compound & symmetry & method & remark & result & expt. \\
\hline
AlInSe$_3$ & R3c, No. 161 & DFT-LDA & doubtful: the gap is so narrow that the bands may be inverted & average electron effective mass 0.05 m0 & - \\
Sn$_2$CuIrMg$_4$ & P-6m2, No. 187 & MS-PBEl & - & formation energy per atom -0.28 eV/atom & - \\
2H-VTe$_2$ & P6$_3$/mmc, No. 194 & DFT-LDA & - & electronic DOS in a window of about ±0.2 eV centered on the Fermi energy 0.702 states/eV per atom; near-E$_F$ spin polarization -35.48 %; largest local magnetic moment (spin contribution) 0.714 μB & - \\
Li$_2$CsSb & R-3m, No. 166 & DFT-LDA & - & atomic volume 29.8 Å3/atom & - \\
NiB & Pnma, No. 62 & HSE06 hybrid DFT & doubtful: it includes the strain energy of another functional's geometry & formation energy per atom -0.22 eV/atom & NiB (Cmcm): formation enthalpy -0.2384 eV/atom (quoted from thermochemical reference data) \\
Au2CaSiSe2Te2 & C2 & r2SCAN meta-GGA & doubtful: the cell's symmetry or starting geometry may have kept it from a lower structure & theoretical lowest direct bandgap 0.455 eV & - \\
ZnC4H4S4 & C2 & HSE06 hybrid DFT & - & theoretical band-gap energy 3.28 eV & - \\
PdZnSrGe$_2$ & I-4m2, No. 119 & DFT (PBEsol) & - & ρ(300 K) 19.6 μΩ-cm & - \\